Simulation summary

At the rev-vdW-DF2 level, a two-dimensional structure of WAsBr (+2% in-plane biaxial strain) (remark: without LO-TO splitting) shows a highest optical phonon frequency at Γ of 264 cm-1.
According to PET-OMat-S (machine-learned potential), orthorhombic IrPdSi2 (iridium palladium silicide) (Pmm2) (remark: doubtful: it relaxed to a cell whose proportions differ from the given one's by over 8%; without LO-TO splitting) has a highest optical phonon frequency at Γ of 369 cm-1.
According to PBE, orthorhombic GeO2 (C222_1) (remark: without LO-TO splitting) has a highest optical phonon frequency at Γ of 1000 cm-1. Experiment gives GeO2 (rutile-type, P42/mnm) a highest zone-centre phonon of 873 cm⁻¹ (300 K, micro-Raman spectroscopy).
According to BLYP, tetragonal Pb2BiTaO6 (lead bismuth tantalum oxide) (P4/mmm) (remark: without LO-TO splitting) has a highest optical phonon frequency at Γ of 728 cm-1.
According to SevenNet-l3i5 (machine-learned potential), monoclinic CuZn3O4 (copper zinc oxide) (Cm) (remark: without LO-TO splitting) has a highest optical phonon frequency at Γ of 510 cm-1.
According to PET-MAD-S 1.6 (machine-learned potential), orthorhombic InAu2Sb3 (indium gold antimonide) (Imm2) (remark: without LO-TO splitting) has a highest optical phonon frequency at Γ of 172 cm-1.
At the PBE level, YAlO3 (Pnma) (remark: without LO-TO splitting) shows a highest optical phonon frequency at Γ of 695 cm-1.
According to PET-MAD-S 1.6+D3(BJ) (machine-learned potential), trigonal In4TeSeS2 (P3m1) (remark: without LO-TO splitting) has a highest optical phonon frequency at Γ of 270 cm-1.
According to LDA, rhombohedral ordered Mg0.5Zn0.5Se (R3m) (ε_biax = +0.75% in the (0001) plane) (remark: without LO-TO splitting) has a highest optical phonon frequency at Γ of 300 cm-1.
According to PET-OMAD-S (machine-learned potential), HfWN2 (P-6m2) (remark: without LO-TO splitting) has a highest optical phonon frequency at Γ of 583 cm-1.
According to PBE, monoclinic ordered Sn0.5Ge0.5O2 (P2_1/c) (remark: without LO-TO splitting) has a highest optical phonon frequency at Γ of 657 cm-1.
At the LDA level, CuAu-ordered GaAs0.5Sb0.5 (P-4m2) (ε_biax = +1.2% in the (001) plane) (remark: without LO-TO splitting) shows a highest optical phonon frequency at Γ of 240 cm-1.
At the MACE-MPA-0 (machine-learned potential) level, GdYO2 (R3m) (remark: without LO-TO splitting) shows a highest optical phonon frequency at Γ of 336 cm-1.
According to Stillinger-Weber (force field), a two-dimensional structure of MoSeTe (uniaxially strained in-plane by -0.75%, normal to a shortest lattice vector) (remark: without LO-TO splitting) has a highest optical phonon frequency at Γ of 379 cm-1.
At the PET-OMat-S (machine-learned potential) level, monoclinic In3PAsSb (Cm) (remark: without LO-TO splitting) shows a highest optical phonon frequency at Γ of 287 cm-1.
At the GFN1-xTB (tight binding) level, fluorite-type CoSi2 (Fm-3m) (remark: without LO-TO splitting) shows a highest optical phonon frequency at Γ of 336 cm-1.